DFT results

- InAl3Se4 [P63mc, #186], at a pressure of 4.5 GPa: HSE06+D3(BJ) theoretical minimum direct band gap 2.738 eV
- Hg7S2Se3Te2 [R3m, #160]: HSEsol+SOC (remark: doubtful: so small a gap may close between the k-points) theoretical bandgap 0.05 eV
- ScTaN2O [Ima2]: GGA-PBEsol lowest zone-center optical phonon frequency (negative if imaginary) 46.06 1/cm
- Tl2SiCl6 [Fm-3m]: WC elastic constant C44 13.95 GPa, Voigt-Reuss-Hill Poisson ratio ν_VRH 0.282, longitudinal sound velocity vl (polycrystalline) 2.678 km/s, transverse elastic wave velocity in the polycrystal 1.477 km/s, θD from elastic constants 169.0 K
- Sr2CaTe3 [P-3m1, #164]: SOGGA θD from elastic constants 221.1 K
- Zr3InB4 [Pmmm, #47]: vdW-DF-cx theoretical bandgap 0.00 eV
- RbK2P [Fm-3m, #225]: r²SCAN volume 31.9 Å³ per atom
- CoNiB2 [Amm2, #38], at a pressure of 12 GPa: GGA-PBEsol N(E) within ~0.2 eV of EF 0.487 states/eV per atom, mean Fermi speed 3.441 10⁵ m/s, directionally averaged bare plasma frequency 5.044 eV, direction-averaged ρλ 7.724 10⁻¹⁶ Ω m²
- Pb2HgSTe2 [Imm2, #44]: MACE-MPA-0 (machine-learned potential) formation enthalpy -0.28 eV per atom
- Pd7Ga [Fm-3m, #225]: MACE-MPA-0 (machine-learned potential) arithmetic mean of the Voigt and Reuss shear moduli 45.78 GPa, VRH Young's modulus 124.4 GPa, elastic constant C11 177.6 GPa, elastic constant C12 131.1 GPa, elastic constant C44 71.89 GPa, Voigt-Reuss-Hill Poisson ratio ν_VRH 0.359
- In3Ga4P7 [R3m]: DFT-LDA (remark: doubtful: it includes the strain energy of another functional's geometry) formation enthalpy -0.29 eV per atom
- Y2ScCu [P4mm, #99]: HSE N(E) within ~0.2 eV of EF 0.934 states/eV per atom, mean Fermi speed 2.911 10⁵ m/s
- Ba4ZnCuO6 [C2/m, #12]: HSE maximum local spin moment 0.612 μ_B
- Ge2Si [I41/amd], +2% biaxial strain in the (110) plane, other dimensions held: GGA-PBEsol theoretical bandgap 0.31 eV
- SrPbSO6 [P312]: TASK average electron effective mass 0.61 m_e
- hexagonal CdTe, +1.5% equibiaxial strain in (11-20): PET-OMat-S (machine-learned potential) volume 37.0 Å³ per atom; vs lab value: unstrained CdTe (F-43m): volume = 34.01 Å³/atom (diffraction)